compound, symmetry, case, experiment, functional, result
monoclinic Nb2Te2Se, P21/m, -, -, DFT (r2SCAN), bulk elastic modulus 63 GPa
cotunnite-type CaH2, Pnma, -, formation enthalpy = -181 kJ/mol, optB86b-vdW, formation energy per atom -0.67 eV atom⁻¹
Ti2NbO6, P42/mnm, -, -, DFT (r2SCAN), magnetization M 0.11 μ_B/atom
monoclinic Zr2RhCu, P21/m, -, -, DFT (r2SCAN), magnetization M 0.00 μ_B/atom
monoclinic Dy6IrSe5, C2/m, (10-1)-oriented surface, -, DFT (r2SCAN), surface formation energy 0.77 J m-2
L12 FePd3, Pm-3m, -, -, DFT (r2SCAN), mean atomic volume 14.4 A^3/atom
tetragonal Cu2AlBSe4, I-4, -, -, r²SCANh, ion-clamped dielectric constant 7.15; lowest optical phonon frequency ω_opt(Γ) 70 1/cm; maximum zone-center phonon frequency with LO-TO splitting 567 1/cm
Ba2Ga3Sn, P3m1, (10-13) surface, -, DFT (r2SCAN), surface formation energy 0.72 J m-2